Simulation summary

| Crystal | Symmetry | Case | measured | Theory | Result |
|---|---|---|---|---|---|
| Ta8Sb | I4/mmm | - | - | PET-OMat-S (machine-learned potential) | mean atomic volume 18.6 Å3/atom |
| WCr2PtC (tungsten chromium platinum carbide) | P4/mmm | in the WCr2PtN lattice | - | TM | N(E) within ~0.4 eV of E_F 0.781 states/eV per atom; largest local spin magnetic moment μ_spin 1.335 Bohr magnetons |
| Ba5Bi2OSe | P4/mmm | - | - | TASK | conduction-band effective mass 0.30 m_e |
| 6H-Ba3SrTa2O9 | - | - | a = 6.078, c = 15.336 Å (diffraction) | HSE06 hybrid DFT | lattice parameter a 6.076 Å; lattice parameter c 15.54 Å; density 6.720 g/cm^3; nearest-neighbor distance averaged over all atoms 2.138 Å; shortest Ta nearest-neighbour distance 1.893 Å; distance from Ta to its farthest first-shell neighbor 2.134 Å |